Computed values

When AgCuHgSnTe4 in I-4 is calculated with r2SCAN (remark: without scattering by electrons), the κph,a (300 K, r2SCAN BTE) is 1.52 W/m·K, the lattice thermal cond. κ_latt ∥ b (T = 300 K, r2SCAN, Boltzmann eq.) is 1.52 W/m·K, the lattice thermal conductivity along [001] at room temperature obtained by solving the BTE with r2SCAN force constants is 1.39 W/m·K, the isotopically pure average lattice thermal conductivity at room temperature (r2SCAN, BTE) is 1.48 W/m·K and the phonon thermal conductivity κph in the direction where it is highest, from the Boltzmann equation with r2SCAN at room temperature is 1.52 W/m·K.
We ran r2SCAN on CaSiO3 in C2/c and found that its κph,a (300 K, r2SCAN BTE) is 3.09 W/m·K, its lattice thermal cond. κ_latt ∥ b (T = 300 K, r2SCAN, Boltzmann eq.) is 2.58 W/m·K, its lattice thermal conductivity along [001] at room temperature obtained by solving the BTE with r2SCAN force constants is 5.59 W/m·K, its Λ50 at room temperature (phonon BTE, r2SCAN) is 4.8 nm, its isotopically pure average lattice thermal conductivity at room temperature (r2SCAN, BTE) is 3.80 W/m·K and its four-phonon (4ph) share of scattering among the phonons responsible for heat transport at room temperature from the Peierls–Boltzmann equation in r2SCAN is 15.5 %. Experimentally, CaSiO3 (wollastonite, P-1) has a thermal conductivity of 4.03 W/(m K) (polycrystal, 298 K) and a thermal conductivity of 2.6 W/(m K) (ceramic).
We ran r2SCAN on Pb2SnO4 in P42/mbc and found that its κph,a (300 K, r2SCAN BTE) is 2.55 W/m·K, its lattice thermal cond. κ_latt ∥ b (T = 300 K, r2SCAN, Boltzmann eq.) is 2.55 W/m·K, its lattice thermal conductivity along [001] at room temperature obtained by solving the BTE with r2SCAN force constants is 4.81 W/m·K, its Λ50 at room temperature (phonon BTE, r2SCAN) is 54.4 nm, its isotopically pure average lattice thermal conductivity at room temperature (r2SCAN, BTE) is 3.33 W/m·K and its four-phonon (4ph) share of scattering among the phonons responsible for heat transport at room temperature from the Peierls–Boltzmann equation in r2SCAN is 14.0 %.
When sanmartinite (ZnWO4) is calculated with r2SCAN, the κph,a (300 K, r2SCAN BTE) is 4.17 W/m·K, the lattice thermal cond. κ_latt ∥ b (T = 300 K, r2SCAN, Boltzmann eq.) is 2.57 W/m·K, the lattice thermal conductivity along [001] at room temperature obtained by solving the BTE with r2SCAN force constants is 6.36 W/m·K, the Λ50 at room temperature (phonon BTE, r2SCAN) is 12.1 nm, the isotopically pure average lattice thermal conductivity at room temperature (r2SCAN, BTE) is 4.39 W/m·K and the four-phonon (4ph) share of scattering among the phonons responsible for heat transport at room temperature from the Peierls–Boltzmann equation in r2SCAN is 8.3 %. Experimentally, it has a thermal conductivity of 3.17 W/(m K) (along b, 300 K, steady-state longitudinal heat flow) and a thermal conductivity of 4.54 W/(m K) (along c, 300 K, steady-state longitudinal heat flow).
We ran r2SCAN+rVV10 on Mg4CdSe5 in P3m1 and found that its κph,a (300 K, r2SCAN BTE) is 10.02 W/m·K, its lattice thermal cond. κ_latt ∥ b (T = 300 K, r2SCAN, Boltzmann eq.) is 10.02 W/m·K, its lattice thermal conductivity along [001] at room temperature obtained by solving the BTE with r2SCAN force constants is 3.68 W/m·K, its Λ50 at room temperature (phonon BTE, r2SCAN) is 51.4 nm, its isotopically pure average lattice thermal conductivity at room temperature (r2SCAN, BTE) is 8.42 W/m·K and its four-phonon (4ph) share of scattering among the phonons responsible for heat transport at room temperature from the Peierls–Boltzmann equation in r2SCAN is 17.6 %.
When spinel ZnSc2O4 is calculated with r2SCAN, the κph,a (300 K, r2SCAN BTE) is 15.31 W/m·K, the lattice thermal cond. κ_latt ∥ b (T = 300 K, r2SCAN, Boltzmann eq.) is 15.31 W/m·K, the lattice thermal conductivity along [001] at room temperature obtained by solving the BTE with r2SCAN force constants is 15.31 W/m·K, the Λ50 at room temperature (phonon BTE, r2SCAN) is 97.8 nm, the isotopically pure average lattice thermal conductivity at room temperature (r2SCAN, BTE) is 15.48 W/m·K and the four-phonon (4ph) share of scattering among the phonons responsible for heat transport at room temperature from the Peierls–Boltzmann equation in r2SCAN is 5.2 %.
When Ag2AlBS4 in I-4 is calculated with r2SCAN+rVV10, the κph,a (300 K, r2SCAN BTE) is 1.29 W/m·K, the lattice thermal cond. κ_latt ∥ b (T = 300 K, r2SCAN, Boltzmann eq.) is 1.29 W/m·K, the lattice thermal conductivity along [001] at room temperature obtained by solving the BTE with r2SCAN force constants is 1.13 W/m·K, the Λ50 at room temperature (phonon BTE, r2SCAN) is 4.9 nm, the isotopically pure average lattice thermal conductivity at room temperature (r2SCAN, BTE) is 1.25 W/m·K and the four-phonon (4ph) share of scattering among the phonons responsible for heat transport at room temperature from the Peierls–Boltzmann equation in r2SCAN is 27.9 %.
When MoTeSe in P-3m1 is calculated with r2SCAN+D4, the κph,a (300 K, r2SCAN BTE) is 31.88 W/m·K, the lattice thermal cond. κ_latt ∥ b (T = 300 K, r2SCAN, Boltzmann eq.) is 31.88 W/m·K, the lattice thermal conductivity along [001] at room temperature obtained by solving the BTE with r2SCAN force constants is 1.48 W/m·K, the four-phonon (4ph) share of scattering among the phonons responsible for heat transport at room temperature from the Peierls–Boltzmann equation in r2SCAN is 2.0 %, the Λ50 at room temperature (phonon BTE, r2SCAN) is 111.1 nm and the isotopically pure average lattice thermal conductivity at room temperature (r2SCAN, BTE) is 23.36 W/m·K.
When KLuZnTe3 in Cmcm is calculated with r2SCAN+rVV10, the κph,a (300 K, r2SCAN BTE) is 2.36 W/m·K, the lattice thermal cond. κ_latt ∥ b (T = 300 K, r2SCAN, Boltzmann eq.) is 0.45 W/m·K, the lattice thermal conductivity along [001] at room temperature obtained by solving the BTE with r2SCAN force constants is 1.41 W/m·K, the Λ50 at room temperature (phonon BTE, r2SCAN) is 17.1 nm, the isotopically pure average lattice thermal conductivity at room temperature (r2SCAN, BTE) is 1.42 W/m·K and the four-phonon (4ph) share of scattering among the phonons responsible for heat transport at room temperature from the Peierls–Boltzmann equation in r2SCAN is 11.3 %.
When Al2(CN2)3 in R-3c is calculated with r2SCAN, the κph,a (300 K, r2SCAN BTE) is 12.59 W/m·K, the lattice thermal cond. κ_latt ∥ b (T = 300 K, r2SCAN, Boltzmann eq.) is 12.59 W/m·K, the lattice thermal conductivity along [001] at room temperature obtained by solving the BTE with r2SCAN force constants is 18.84 W/m·K, the Λ50 at room temperature (phonon BTE, r2SCAN) is 28.8 nm, the isotopically pure average lattice thermal conductivity at room temperature (r2SCAN, BTE) is 14.69 W/m·K and the four-phonon (4ph) share of scattering among the phonons responsible for heat transport at room temperature from the Peierls–Boltzmann equation in r2SCAN is 14.8 %.
We ran r2SCAN on Ca5VO6 in C2/m (remark: without scattering by spins) and found that its κph,a (300 K, r2SCAN BTE) is 17.66 W/m·K, its lattice thermal cond. κ_latt ∥ b (T = 300 K, r2SCAN, Boltzmann eq.) is 16.68 W/m·K, its lattice thermal conductivity along [001] at room temperature obtained by solving the BTE with r2SCAN force constants is 17.93 W/m·K, its isotopically pure average lattice thermal conductivity at room temperature (r2SCAN, BTE) is 17.38 W/m·K and its phonon thermal conductivity κph in the direction where it is highest, from the Boltzmann equation with r2SCAN at room temperature is 18.68 W/m·K.
We ran r2SCAN on In2GeTe in I-42d and found that its κph,a (300 K, r2SCAN BTE) is 5.70 W/m·K, its lattice thermal cond. κ_latt ∥ b (T = 300 K, r2SCAN, Boltzmann eq.) is 5.70 W/m·K, its lattice thermal conductivity along [001] at room temperature obtained by solving the BTE with r2SCAN force constants is 5.15 W/m·K, its Λ50 at room temperature (phonon BTE, r2SCAN) is 100.7 nm, its isotopically pure average lattice thermal conductivity at room temperature (r2SCAN, BTE) is 5.58 W/m·K and its four-phonon (4ph) share of scattering among the phonons responsible for heat transport at room temperature from the Peierls–Boltzmann equation in r2SCAN is 20.4 %.